With PBEsol, we obtain for C4 Nb1 Ti4 [No. 87] a B0 of 228 GPa.
When unstrained FeTe (P4/nmm) is measured, the ordered moment is 2 μB (for Fe). Calculations on FeTe (iron monotelluride) [No. 194] (fixed PdTe cell) with PBEsol+SOC yield an electronic density of states near the Fermi level (within about 0.2 eV) of 1.547 states/eV per atom, a maximum site-projected spin moment of 2.468 μ_B and a maximum absolute local orbital moment of 0.102 μ_B.
Calculations on Sr7MgSi4 [P-43m] with PBEsol yield a volume per atom of 33.9 Å³/atom.
With PBEsol, we obtain for Cl3 F1 N4 Th4 [No. 8] a theoretical band gap of 2.04 eV.
With rMS-RPBEl, we obtain for ordered In₀.₅Al₂.₅P₂Bi [No. 156] a formation enthalpy of -0.25 eV per atom.
Calculations on Ba3 O4 Pt1 [No. 139] (-1% (001) biaxial strain) with HSE06 yield a lowest zone-centre optic mode frequency (negative when imaginary) of -31.31 cm-1.
With HSE06+BSE, we obtain for ordered Ga₀.₄Al₀.₆N [No. 44] an index of refraction at 589 nm (excitons included) of 2.305.
Calculations on FeGa₂S₄ (iron thiogallate) [No. 111] (fixed FeGa₂Se₄ cell) with HSE06 yield a total magnetic moment per atom of 0.57 μ_B/atom.
With PBEsol, we obtain for B-tantalum(V) oxide [No. 15] (at p = 9 GPa) (remark: without LO-TO splitting) a highest Γ-point phonon frequency of 963 cm-1.
With MS1, we obtain for BeHg4Te5 [I-4] a formation enthalpy of -0.27 eV per atom.
With PET-OMat-S (machine-learned potential), we obtain for Ag1 Sb1 Te1 [No. 15] a formation enthalpy of -0.03 eV per atom.
With HSE06, we obtain for Ca6 O2 Se3 [No. 12] (+1% biaxial strain in (001), no Poisson relaxation) a theoretical Eg^dir of 1.107 eV.
Calculations on B1 Ni1 Rh2 Y1 [No. 123] with HISS yield a theoretical band gap of 0.00 eV.
Calculations on In3Ga2P2Sb3 [R3m] (on the lattice of In3Al2P2Sb3) with r2SCAN yield an average distance from each atom to its closest neighbor of 2.603 angstrom and a mean bond length between the Ga site and its 4 nearest neighbours of 2.558 angstrom.
As measured, Ir1 Mo1 (Pmma) has a volume of 14.64 Å³/atom (diffraction). Calculations on Ir1 Mo1 [No. 65] with MS0 yield a volume per atom of 14.7 Å³/atom.
In experiments on HgO (montroydite, Pnma), the band gap is 1.9 eV. With HSE03, we obtain for HgO [P63mc] a theoretical band gap of 0.00 eV.
With PBEsol, we obtain for Ca1 La2 Te3 [No. 164] ([0001]–[11̄00] shear strain: +3.6%) (remark: without LO-TO splitting) a highest Γ-point phonon frequency of 194 cm-1.
Calculations on RbK2TlBr4 [P2/m] with r2SCAN (remark: without LO-TO splitting) yield a highest Γ-point phonon frequency of 130 cm-1.
With vdW-DF-C09, we obtain for Cs1 H1 Sn1 [No. 11] a volume per atom of 31.7 Å³/atom.
With MACE-MPA-0 (machine-learned potential), we obtain for B3 K1 S5 [No. 1] an isotropic shear modulus μ (Hill approximation) of 10.55 GPa, a Hill-averaged Young's modulus of 27.91 GPa, an isotropic Poisson ratio (VRH) of 0.323, a vL (polycrystal) of 4.513 km s⁻¹, an aggregate shear-wave velocity VS of 2.307 km s⁻¹ and a ΘD (elastic) of 276.3 K.
With r2SCAN, we obtain for Al4 Fe1 Mn1 [No. 123] an electronic density of states near the Fermi level (within about 0.4 eV) of 0.283 states/eV per atom, a spin polarisation of the electronic states near the Fermi level of -42.20 % and a maximum site-projected spin moment of 2.952 μ_B.
Calculations on K1 O5 Sb1 Zr1 [No. 15] (fixed KZrPO₅ cell) with HSE06 yield a theoretical Eg^dir of 3.837 eV.
Calculations on Ag1 Al1 Co2 [No. 69] with WC yield a total magnetic moment per atom of 0.57 μ_B/atom.
With LDA, we obtain for RbKNaP [F-43m] a formation enthalpy of -0.28 eV per atom.